Computed values

At the PET-OMAD-S (machine-learned potential) level, Au3CuSn4 [C2/m] shows a lowest optical phonon at the zone centre (negative if imaginary) of 39.08 cm⁻¹.
According to rev-vdW-DF2, vanadium substituting for tungsten in ordered W0.5Mo0.5SeTe [P3m1] (site fraction 1/4) has a lattice constant a of 3.431 Å, a lattice constant c of 13.42 Å, a mean distance from the doped site to its 6 nearest neighbours of 2.595 Å and a change in volume per atom of -0.575 %.
According to DFT (PBE), a neutral Cu vacancy in CuSi2P3 [P3m1] (24-atom cell, from the pure elements) has a defect formation energy of 1.1 eV.
According to DFT (PBEsol), WK2Br3Cl3 [Fmm2] (remark: doubtful: it includes the strain energy of another functional's geometry) has an energy of mixing from K2WCl6 and K2WBr6 in the Fm-3m structure of 3.651 meV/atom.
According to TPSS, gallium substituting for germanium in ordered Ge0.5SiSn0.5C [P3m1] (site fraction 1/4) (remark: doubtful: it includes the strain energy of another functional's geometry) has a substitution energy of -0.1 eV.
According to DFT (PBE), ordered Sn0.75Si0.25O2 [R-3] has a lattice constant a of 6.964 Å, a lattice constant c of 8.895 Å, a density of 6.830 g/cm³, a mean distance to the nearest neighbour of 1.924 Å and a mean distance from Sn to its 6 nearest neighbours of 2.109 Å.
At the DFT (PBE) level, AgAs2 [Pnnm] shows a lattice constant a of 3.851 Å, a lattice constant b of 7.950 Å, a lattice constant c of 4.521 Å, a density of 6.184 g/cm³, a mean distance to the nearest neighbour of 2.545 Å and a shortest distance between two atoms of 2.506 Å.
According to DFT (PBEsol), a film with its surfaces parallel to the (010) planes of ordered Sn0.5Ge0.5O2 (approximately 7 Å thick, indexed in the ordered unit cell, with S on the outermost O sites) has a calculated band gap of 0.0 eV.
At the PET-MAD-S 1.6 (machine-learned potential) level, the (11-20) surface of InAl2N2P [P3m1] (5.2 Å film) shows a surface energy of 1.1 J/m².
At the RPBE level, a (010)-oriented ordered Sc0.8Al0.2N surface [Immm] (6.7-Å-thick slab) shows an electron affinity of 2.8 eV.
According to DFT (PBE), a film with its surfaces parallel to the (10-10) planes of zinc selenide (ca. 14 Å thick, outermost selenium exchanged for sulfur) has an ionization potential of 5.8 eV.
According to DFT (PBE), a (100)-oriented rutile titanium dioxide surface (11.5-Å-thick slab) has an ionization potential of 7.6 eV. As measured, TiO2 (P42/mnm) has an ionisation energy of 8.2 eV ((110) face).
According to DFT (r2SCAN), the (0001) surface of beta-Si3N4 [P63/m] (7.3 Å film) has an ionization potential of 6.0 eV.
According to DFT (PBEsol), a film with its surfaces parallel to the (10-10) planes of chromium monotelluride (ca. 10 Å thick, outermost tellurium exchanged for selenium) has a net moment of 1.9 μB per atom.
According to DFT (PBEsol), the (101) surface of RuCuAl4 [P4/mmm] (6.7 Å film) has a surface energy of 1.4 J/m².
According to DFT-LDA, magnesium substituting for mercury in Hg4Pt [Im-3m] (12.5% Mg doping) has a density of states within about 0.4 eV of the Fermi level of 0.119 states/eV per atom.
According to DFT (PBEsol), a sheet of TaSnS4 has a work function of 5.5 eV.
According to DFT (PBEsol), a neutral tungsten vacancy (site 2 of 2) in CrMoW2N4 [Cm] (24-site supercell) has a density of states within about 0.4 eV of the Fermi level of 0.444 states/eV per atom, a spin polarisation near the Fermi level of 11.46 % and a largest spin moment on one atom of 1.170 μB.
According to DFT (PBEsol), a (100)-oriented ZrCo2Si2 surface [I4/mmm] (9.3-Å-thick slab) has a mean distance to the nearest neighbour of 2.335 Å, a distance between the film's outermost nuclei of 7.724 Å and a shortest distance between two atoms of 2.190 Å.
At the r2SCAN+D3(BJ) level, a two-dimensional crystal of 4H-gallium selenide (number of layers: 1) shows an electron affinity of 3.5 eV. In the lab, GaSe (phase not stated) shows an electron affinity of 3.35 eV.
At the DFT-LDA level, a film with its surfaces parallel to the (001) planes of nickel monosilicide (ca. 14 Å thick, outermost nickel exchanged for palladium) shows a work function of 4.6 eV.
At the r2SCAN+D3(BJ) level, a two-dimensional crystal of tin monoxide [Pmn2_1] (number of layers: 1) shows an ionization potential of 5.7 eV. Experiment gives SnO (P4/nmm) an ionisation energy of 4.65 eV (film, p-type, measured in air, photoelectron spectroscopy in air).
At the DFT (PBEsol) level, a (0001)-oriented ordered Sn0.5Ge0.5 surface [R-3m] (slab thickness 21.5 Å, H-passivated) shows a work function of 4.6 eV.
According to DFT (PBEsol), magnesium substituting for yttrium in sodium yttrium sulfide [R-3m] (site fraction 1/7) has a calculated widest gap near the Fermi level of 2.290 eV and a calculated gap between filled and empty levels of 0.000 eV. Experiment gives NaYS2 (R-3m) a band gap of 4.01 eV (doped, band edge in photoluminescence excitation).